Calculated properties

MnCs2I6O18 [R-3]
functional: PBE+U
volume per atom: 17.9 Å³ per atom

ordered PbSe0.5Te0.5 [R3m], on the lattice of Hg2SeTe
functional: PBEsol
computed lowest direct band-gap energy E_dir: 0.488 eV
experimental value: unstrained PbSe0.5Te0.5 (alloy, Fm-3m): band gap 0.3 eV (300 K, optical gap)